Calculations on Cl4MnRb [Pm] with DFT-PBE yield a mean atomic volume of 29.0 Å^3/atom.
Calculations on B7Mo5Ta3 [Pmm2] with DFT-PBE yield a mean atomic volume of 11.3 Å^3/atom.
With DFT-r2SCAN, we obtain for B4NpRu [Pbam] a mean atomic volume of 10.3 Å^3/atom.
Calculations on RbTlTe2 [I4/mcm] with r2SCAN+rVV10 yield a mean atomic volume of 36.4 Å^3/atom.
Calculations on Co4Fe2SiTi [R-3m] with DFT-r2SCAN yield a mean atomic volume of 11.6 Å^3/atom.
With DFT-r2SCAN, we obtain for BaO3Ru [P6_3/mmc] (spin-restricted) a mean atomic volume of 14.4 Å^3/atom. Experimentally, BaO3Ru (R-3m) has a volume of 13.78 Å³/atom (diffraction).
With DFT-r2SCAN, we obtain for Ge7Sc16Si6 [P2/m] a mean atomic volume of 19.9 Å^3/atom.
With r2SCAN+U, we obtain for B2F2FeO3 [C2] a mean atomic volume of 9.7 Å^3/atom.
With DFT-r2SCAN, we obtain for zinc blende CoN a mean atomic volume of 9.6 Å^3/atom.
Calculations on MgO12Rb2Sb4 [P-31m] with r2SCAN+rVV10 yield a mean atomic volume of 16.9 Å^3/atom.
Calculations on AlF8Rb2Sc [I4/mmm] with r2SCAN+rVV10 yield a mean atomic volume of 15.6 Å^3/atom.
With DFT-r2SCAN, we obtain for LiMn2O6Te [Pnn2] a mean atomic volume of 11.0 Å^3/atom.
Calculations on elpasolite F6K2NaSc with r2SCAN+rVV10 yield a mean atomic volume of 14.7 Å^3/atom. Experiment gives it a volume of 15.20 Å³/atom (diffraction).
With DFT-PBE, we obtain for CCr2N [P-6m2] a mean atomic volume of 8.1 Å^3/atom.
Calculations on CoInNi4 [F-43m] with DFT-r2SCAN yield a mean atomic volume of 12.4 Å^3/atom.
With DFT-PBE, we obtain for Na2O7W2 [C2/m] a mean atomic volume of 16.4 Å^3/atom. Measurements on Na2O7W2 (Cmce) find a volume of 14.36 Å³/atom (diffraction).